DFT-r2SCAN gives double perovskite Cs2AgAsCl6 (No. 225) a mean atomic volume of 28.4 A^3/atom. DFT-r2SCAN predicts that Ce2Co5B2 (No. 166) has a mean atomic volume of 12.2 A^3/atom. In the lab, Ce2Co5B2 (P63/mmc) shows a volume of 12.58 Å³/atom (diffraction). DFT-HSE06 gives TlCaF3 (R3c) a mean atomic volume of 18.0 A^3/atom. DFT-r2SCAN predicts that BaVIr5P2 (No. 123) has a mean atomic volume of 17.0 A^3/atom. r2SCAN+rVV10 predicts that WMoSe2S2 (No. 187) has a mean atomic volume of 19.3 A^3/atom. DFT-r2SCAN gives Cs3MgF5 (No. 193) (spin polarization neglected) a mean atomic volume of 20.8 A^3/atom. r2SCAN+D4 predicts that (C2H6SBr)2(TeBr6) (No. 14) has a mean atomic volume of 19.2 A^3/atom. r2SCAN+rVV10 gives CsZn2(BO3)F2 (cesium zinc borate fluoride) (No. 150) a mean atomic volume of 17.1 A^3/atom. DFT-r2SCAN gives RhIrPt7B (No. 160) a mean atomic volume of 14.2 A^3/atom. DFT-PBE predicts that ThCr2Si2-type BaCo2As2 has a mean atomic volume of 19.8 A^3/atom. DFT-r2SCAN predicts that MnPdAs (No. 11) has a mean atomic volume of 15.7 A^3/atom. r2SCAN+rVV10 predicts that BiAs2Te3I3 (C2/m) has a mean atomic volume of 33.9 A^3/atom.